Simulation summary

formula & space group & system & theory & remark & result & lab value \\
\hline
chalcopyrite CuAlSe2 & I-42d & -1.5% biaxial strain in the (100) plane & GLLB-SC & - & hole mass (harmonic mean over directions) 0.480 m_e & - \\
Cl5Sb & P21/c, monoclinic & under 4 GPa & vdW-DF-cx & - & hole mass (harmonic mean over directions) 2.080 m_e & - \\
Ag2HgSSiTe3 & Cm, monoclinic & - & mBJ & - & electron effective mass 0.19 m_e & - \\
Pb2UP2O10 & C2/m & - & HSE06 & doubtful: it relaxed to a cell whose proportions differ from the given one's by over 8% & volume 17.3 Å³/atom & Pb2UP2O10 (P-1): volume 15.35 Å³/atom (diffraction) \\
AlCo2Nb & Amm2, orthorhombic & constrained to the NbIrCo2 lattice & r2SCAN & - & density of states within about 0.2 eV of the Fermi level 0.690 states/eV per atom & - \\
AlIn4P4Sb & Imm2, orthorhombic & under 4 GPa & PBEsol & - & electron effective mass 0.09 m_e & - \\
Au4CaHg2 & I4/mmm, tetragonal & - & PET-OMAD-S (machine-learned potential) & - & elastic constant C44 6.93 GPa; Poisson's ratio (Hill average) 0.419; longitudinal speed of sound in a polycrystal 2.852 km/s; transverse speed of sound in a polycrystal 1.064 km/s; elastic Debye temperature 132.3 K & - \\
ordered GeSe0.6Te0.4 & C2/m, monoclinic & under 1.5 GPa & rSCAN & - & computed band gap 0.19 eV & - \\
Ag3Pd3InSb & Imm2 & +2.4% biaxial strain in the (010) plane, other dimensions held & r2SCAN & - & density of states within about 0.2 eV of the Fermi level 0.364 states/eV per atom; energy relative to the unstrained cell 14.23 meV/atom; mean in-plane stress, positive in tension 5.041 GPa & - \\
Co4FeNi12Pt & P-1, triclinic & uniaxial strain ∥ [100]: +2%, transverse dimensions constant & r2SCAN & - & magnetic moment 1.09 μB/atom & - \\
BiCs2I6Li & Fm-3m, cubic & - & PET-OMAD-S (machine-learned potential) & - & volume 41.9 Å³/atom & - \\
crystalline borazine (BH2N) & - & under 0.5 GPa & HSE06+D3(BJ) & - & computed smallest direct gap 6.679 eV; hole mass (harmonic mean over directions) 4.701 m_e & - \\
HfZrPtSe6 & Cm & - & HSE06 & - & computed smallest direct gap 1.267 eV & - \\
ordered Ba0.5Sr0.5Si2 & P6/mmm, hexagonal & - & HSEsol & - & density of states within about 0.4 eV of the Fermi level 0.426 states/eV per atom & - \\
AgMnSe4Sn & Imma, orthorhombic & - & PET-OMat-S (machine-learned potential) & - & shear modulus (Hill average) 17.32 GPa; Young's modulus (Hill average) 45.76 GPa; Poisson's ratio (Hill average) 0.321; longitudinal speed of sound in a polycrystal 3.361 km/s; transverse speed of sound in a polycrystal 1.727 km/s; elastic Debye temperature 198.6 K & - \\
NbSnTi2 & P42/mmc, tetragonal & - & PET-OMat-S (machine-learned potential) & doubtful: the cell is unstable against strain in DFT & shear modulus (Hill average) 29.03 GPa; Young's modulus (Hill average) 80.59 GPa; elastic constant C11 179.2 GPa; elastic constant C12 76.54 GPa; elastic constant C13 90.09 GPa; elastic constant C33 219.3 GPa & - \\
ordered TiS0.2Se1.8 & P3m1, trigonal & - & rVV10 & without LO-TO splitting & highest zone-center phonon 326 cm-1 & - \\
hexagonal GaInO3 & P63/mmc, hexagonal & [1-100]–[0001] shear strain: +2.25% & PBEsol & - & energy relative to the unstrained cell 1.686 meV/atom; shear stress 2.077 GPa & - \\
SrSc2O4 & Ama2 & - & PBEsol & doubtful: two programs disagree under PBEsol & formation energy -3.21 eV/atom & - \\
Mg4Sn3 & Immm, orthorhombic & under 1 GPa & HSE06 & - & volume 23.0 Å³/atom & - \\
CoPt4Ni3Si4 & Pm & +3% biaxial strain in the (001) plane & r2SCAN & - & volume 13.0 Å³/atom & - \\
FeO6RuSb2 & Cm, monoclinic & - & HSEsol & - & largest spin moment on one atom 4.206 μB & - \\
Pb4SSe2Te & P2/m, monoclinic & under 1.5 GPa & PET-OMAD-S (machine-learned potential) & - & volume 28.2 Å³/atom & - \\
A-site-ordered spinel Cr4CuInSe8 & - & FM configuration & HSE06 & - & largest spin moment on one atom 3.124 μB & - \\
WMn2AlB4 & Pmmm & - & MACE-MPA-0 (machine-learned potential) & - & volume 9.0 Å³/atom & - \\
YAsO4 & I41/amd & - & PBEsol & - & density 5.759 g/cm³; mean distance to the nearest neighbour 2.149 Å; lattice constant a 5.167 Å; lattice constant c 9.842 Å; mean distance from the As site to its 8 nearest neighbours 2.120 Å & density 4.87 g/cm³ (chernovite), a = 6.89, c = 6.269 Å (diffraction) \\
Co3HgZn2Zr3 & Amm2, orthorhombic & - & r2SCAN & - & computed band gap 0.00 eV & - \\
Al2Ba3Ge2 & Immm, orthorhombic & - & r2SCAN & - & volume 32.1 Å³/atom & - \\
Hf2ZrNbO8 & P-42m & - & r2SCAN & - & density of states within about 0.4 eV of the Fermi level 0.405 states/eV per atom & - \\
In2Ga3Al2Sb7 & R3m & - & HSE06 & - & formation energy -0.23 eV/atom & - \\
NaLiRaSnSe4 & I-4 & -2.4% biaxial strain in the (001) plane, other dimensions held & PBEsol & - & computed band gap 1.91 eV & - \\
CdCuSe4Zn2 & I-42m, tetragonal & - & TASK & - & density of states within about 0.2 eV of the Fermi level 0.618 states/eV per atom & - \\